Simulation summary

β-Ge3N4 (space group P63/m, hexagonal), (0001)-plane biaxial strain: +3% | PBEsol (remark: without LO-TO splitting) | top optical phonon: 837 cm⁻¹ [experimental value: unstrained Ge3N4 (Fd-3m): highest zone-centre phonon = 854 cm⁻¹ (polycrystal, Raman)]